Computed values

Task: estimate the optB88-vdW result for SnZn (I-4m2).
Answer: wavenumber of the lowest-lying optical phonon at the Brillouin zone centre (negative if imaginary) -46.10 cm^-1

Q: What does vdW-DF give for Cu<sub>3</sub>Ni<sub>4</sub>Co<sub>3</sub> (P3m1) ((0001) biaxial strain, ε = -2%)?
A: The total magnetic moment per atom is 0.64 μB/atom.

Task: estimate the LDA (VWN) result for RuPdPtCo (Pmmm) (lattice parameters set to CoPtPdNi values).
Answer: total magnetic moment per atom 0.47 μB/atom

Q: What does GGA-PBE give for Bi-I (at 1.5 GPa) (remark: doubtful)?
A: The ρλ along the c-axis is 120.0 10⁻¹⁶ Ω m².

Task: estimate the PBE+D3(BJ) result for MoReS4 (R3m) (at 1.5 GPa).
Answer: density of states within about 0.2 eV of the Fermi energy 0.609 states/eV per atom

Task: estimate the GGA-PBEsol result for Hg<sub>2</sub>SeTe (P3m1) (+1% axial strain in the [11-20] direction).
Answer: wavenumber of the lowest-lying optical phonon at the Brillouin zone centre (negative if imaginary) 17.95 cm^-1

Q: What does GGA-PBEsol give for delta-Ni<sub>3</sub>Nb ((010) biaxial strain, ε = +2.4%)?
A: The density of states within about 0.2 eV of the Fermi energy is 0.654 states/eV per atom, the strain energy E<sub>s</sub> is 16.93 meV per atom and the mean in-plane stress (negative in compression) is 9.630 GPa.

Task: estimate the GGA-PBEsol result for Mg<sub>2</sub>SSe (R3m).
Answer: hole conductivity effective mass (directional harmonic mean) 0.639 m_0

Task: estimate the r2SCAN+rVV10 result for Sc<sub>2</sub>YLaO<sub>6</sub> (P-3m1).
Answer: calculated band gap E<sub>g</sub> 3.71 eV

Q: What does GGA-PBE give for a nanosheet of AlSb?
A: The density of states within about 0.2 eV of the Fermi energy is 0.469 states/eV per atom.

Q: What does GGA-PBEsol give for PdMn<sub>2</sub> (P-3m1) (remark: doubtful)?
A: The density of states within about 0.2 eV of the Fermi energy is 1.163 states/eV per atom and the Fermi-surface average of v<sub>F</sub> is 3.165 10⁵ m/s.

Q: What does GGA-PBE give for a nanosheet of NbHfS<sub>4</sub> (in-plane ε<sub>xx</sub> = ε<sub>yy</sub> = +1%)?
A: The average nearest-neighbor distance ⟨d<sub>NN</sub>⟩ is 2.510 Å, the thickness between the outermost atoms is 2.987 Å, the smallest first-neighbour distance of niobium is 2.498 Å and the longest Nb–neighbour distance in the first coordination sphere is 2.508 Å.

Task: estimate the GGA-PBEsol result for Ag2Li2Ta3NbO12 (R3).
Answer: unit cell dimension a 5.340 Å, c-axis lattice parameter 27.73 Å, density 7.694 g cm⁻³, average nearest-neighbor distance ⟨d<sub>NN</sub>⟩ 1.988 Å, smallest first-neighbour distance of lithium 2.168 Å and longest Li–neighbour distance in the first coordination sphere 2.263 Å

Q: What does r²SCAN give for Mg3ZrHf2O9 (P4/mmm)?
A: The conduction-band effective mass is 0.30 m_0.

Task: estimate the LDA result for AgFe<sub>3</sub> (Pm-3m).
Answer: E<sub>form</sub> 0.39 eV atom⁻¹

Task: estimate the GGA-PBE result for zincblende GaAs (F-43m) ((110) biaxial strain, ε = +0.75%).
Answer: density 5.003 g cm⁻³, average nearest-neighbor distance ⟨d<sub>NN</sub>⟩ 2.494 Å, smallest first-neighbour distance of arsenic 2.494 Å, longest As–neighbour distance in the first coordination sphere 2.503 Å and strain perpendicular to the (110) plane -0.360 %
When unstrained GaAs (zinc-blende, F-43m) is measured, the density is 5.317 g/cm³ (X-ray density from lattice constant).

Task: estimate the LDA result for Ba2SnZrO6 (P4/mmm) (remark: doubtful: it includes the strain energy of another functional's geometry).
Answer: E<sub>form</sub> -3.14 eV atom⁻¹

Q: What does LDA give for MoAl<sub>6</sub>O<sub>12</sub> (R-3) (sheared by +2.25% between the [11-20] and [1-100] axes) (remark: doubtful)?
A: The hole conductivity effective mass (directional harmonic mean) is 0.999 m_0.

Task: estimate the r2SCAN+D3(BJ) result for In₈TeSSe₆ (Cm) (-1.6% isotropic strain within the (100) plane).
Answer: unit cell dimension a 35.07 Å, b-axis lattice constant 3.977 Å, c-axis lattice parameter 6.876 Å, density 5.480 g cm⁻³, average nearest-neighbor distance ⟨d<sub>NN</sub>⟩ 2.621 Å and smallest first-neighbour distance of indium 2.536 Å

Q: What does optB86b-vdW give for rutile TiO<sub>2</sub> (P4<sub>2</sub>/mnm)?
A: The cell volume per atom is 10.5 Å3/atom.
In experiments on it, the volume is 10.39 Å³/atom (diffraction).

Task: estimate the r²SCAN result for rocksalt AlN ((111) biaxial strain, ε = -2%).
Answer: cell volume per atom 7.9 Å3/atom
Experiment gives unstrained AlN (P63mc) a volume of 10.43 Å³/atom (diffraction).

Task: estimate the LDA result for TlSe-type InTe.
Answer: cell volume per atom 29.6 Å3/atom
Experiment gives InTe (Fm-3m) a volume of 29.22 Å³/atom (diffraction).

Task: estimate the LDA result for rocksalt NbC (Fm-3m).
Answer: density of states within about 0.2 eV of the Fermi energy 0.356 states/eV per atom, Fermi-surface average of v<sub>F</sub> 8.269 10⁵ m/s, G<sub>VRH</sub> 220.5 GPa, Young's modulus (Voigt–Reuss–Hill average) 542.4 GPa, single-crystal elastic constant C11 748.5 GPa and single-crystal elastic constant C12 127.8 GPa
Experiment gives it a shear modulus of 182 GPa, a Young's modulus of 580 GPa, a C11 of 620 GPa (rock salt, single crystal) and a C12 of 200 GPa (rock salt, single crystal).

Q: What does GGA-PBEsol give for Ca<sub>3</sub>SiS (Imma)?
A: The Debye temperature (elastic) is 311.0 K.

Task: estimate the GGA-PBE result for CuBa<sub>2</sub>Tl<sub>2</sub>O<sub>6</sub> (I4/mmm) ((100) biaxial strain, ε = +1.5%).
Answer: calculated band gap E<sub>g</sub> 0.00 eV

Q: What does GGA-PBEsol give for Ti<sub>4</sub>CdP<sub>4</sub>S (I4/mmm) (at 8 GPa)?
A: The calculated band gap E<sub>g</sub> is 0.00 eV.

Q: What does GGA-PBEsol give for NiFe<sub>3</sub>B<sub>4</sub> (Pmn2<sub>1</sub>) (+2.25% biaxial strain parallel to (100), zero out-of-plane strain)?
A: The density of states within about 0.4 eV of the Fermi energy is 0.665 states/eV per atom, the spin polarization P close to the Fermi level is -47.78 %, the largest on-site spin moment is 1.257 Bohr magnetons and the mean in-plane stress (negative in compression) is 13.86 GPa.

Q: What does GGA-PBEsol give for cubic TiS<sub>2</sub> (Fd-3m)?
A: The E<sub>form</sub> is -1.35 eV atom⁻¹.
When TiS2 (A (low-temperature solid), P-3m1) is measured, the formation enthalpy is -407.1 kJ/mol, or -1.4064 eV/atom (298 K).

Q: What does RPBE give for AgNaClBr (R3m) ((0001) biaxial strain, ε = +1.5%)?
A: The cell volume per atom is 26.9 Å3/atom.

Task: estimate the MACE-MPA-0 (machine-learned potential) result for MgAl3 (Cmmm) (remark: without LO-TO splitting).
Answer: highest-frequency Γ mode without LO–TO splitting 288 cm^-1

Q: What does SevenNet-0 (machine-learned potential) give for a nanosheet of Pt<sub>2</sub>SnS<sub>6</sub>?
A: The E<sub>form</sub> is -0.34 eV atom⁻¹.

Q: What does GGA-PBEsol give for PtFeNi2 (Pmmm) (on the lattice of MnFeNi2)?
A: The density of states within about 0.4 eV of the Fermi energy is 1.407 states/eV per atom and the largest on-site spin moment is 2.352 Bohr magnetons.